First-principles data

crystal & space group & case & method & remark & atomic volume [Å³/atom] & experiment \\
\hline
TaPd3 & Pmmn & - & r2SCAN+rVV10 & - & 15.1 & TaPd3 (I4/mmm): volume 15.01 Å³/atom (diffraction) \\
C$_5$H$_6$N$_2$O$_5$ & P$\bar{1}$ & -1.2% biaxial strain in the (001) plane & r2SCAN+rVV10 & - & 8.6 & unstrained C5H6N2O5 (P-1): volume 9.51 Å³/atom (298 K, diffraction) \\
Ta$_2$O$_5$ & C2/m & at 12 GPa & r²SCAN & - & 12.8 & Ta2O5 (Pmmm) at ambient pressure: volume 12.73 Å³/atom (diffraction) \\
Sb2Te3 & P21/m & - & MACE-MPA-0+D3(BJ) (machine-learned potential) & doubtful: it relaxed to a cell whose proportions differ from the given one's by over 8% & 33.2 & Sb2Te3 (R-3m): volume 31.24 Å³/atom (diffraction) \\